DFT results

[r2SCAN+rVV10 with independent particles and HSE06's gap, at long wavelengths] Ba4TiAs4 (P-43n), gap: HSE06, wavelength: 589, thickness: 500: zero-frequency IPA refractive index n(0) = 2.92, Δn(ω→0) in the IPA = 0.000
[r²SCAN] tetragonal YSiO (P4/nmm): shear modulus = 44 GPa, Young's modulus = 114 GPa
[r²SCAN] orthorhombic uranium tantalum oxide UTaO5 (P2221): shear modulus = 78 GPa, Young's modulus = 204 GPa
[RPBE] Fe8Co (I4/mmm), (110) surface, slab: large: E_ads(O) from RPBE = -0.69 eV
[r²SCAN] antiperovskite Ni3ZnC, (310) face, NM calculation: surface energy σ = 1.91 J/m2
[r²SCAN] zincospiroffite (Zn2Te3O8): formation energy per atom = -1.28 eV atom⁻¹; vs observed: formation enthalpy -1722 kJ/mol, or -1.373 eV/atom (powder, 298.15 K, acid-solution calorimetry in 5 N HCl)
[evGW0] orthorhombic barium aluminum hydride BaAlH5 (Pna21): calculated bandgap = 5.00 eV
[r2SCAN+U, with HSE06's ε∞] triclinic Co3Ga4(PO4)6 (P-1): static dielectric constant ε0 = 8.4
[r²SCAN] rhombohedral magnesium hexafluorostannate (MgSnF6) (R-3): formation energy per atom = -3.18 eV atom⁻¹
[r2SCAN+D4] La2TeI2 (R-3m), orbitals: I La Te: ionisation energy of a free-standing layer = 3.75 eV, vacuum level difference across the freestanding monolayer = 0.00 eV, calculated band gap increase from bulk to freestanding monolayer = 0.00 eV, total magnetic moment per area of an isolated single layer = 0 μB per nm², exfoliation energy = 9.58 meV Å⁻²
[r2SCAN+rVV10] orthorhombic cesium triiodide (CsI3) (Pnma): magnetic moment = 0.00 Bohr magnetons per atom
[r²SCAN] Sc4AsS3 (R-3m): crystallographic density Dx = 3.96 g/cc, energy above the lowest-energy combination of other phases = 14 meV/atom, cohesive energy = 5.47 eV atom⁻¹, density of states at the Fermi level = 0.45 per eV per atom